DFT results

[LDA] K2CdO2 (potassium cadmium oxide) [I4/mmm, No. 139]: volume per atom = 19 A^3/atom; vs experimental value: K2CdO2 (Pbcn): volume = 19.20 Å³/atom (diffraction)